Computed values

According to vdW-DF3-opt2, Nb has a magnetization M of 0.00 Bohr magnetons per atom.
At the optB88-vdW level, Heusler Ni2HfGa shows a volume of 14.0 Å^3/atom. In experiments on Ni2HfGa (Fm-3m), the volume is 13.81 Å³/atom (diffraction).
According to B3LYP, B6O (No. 166) has a lattice constant a of 5.377 Å and a c of 12.309 Å. In the lab, B6O (R-3m) shows a = 5.385, c = 12.32 Å (rhombohedral, alpha-boron related, hexagonal setting, powder X-ray diffraction).
At the r2SCAN+D4 level, orthorhombic Sb2Se3 (Pnma) shows a sound velocity, longitudinal of 2.71 km s⁻¹, a transverse speed of sound of 1.52 km s⁻¹ and a Debye temp. of 159 K. Experiment gives Sb2Se3 (Pnma) a Debye temperature of 177.1 K (calorimetric, PPMS relaxation calorimetry).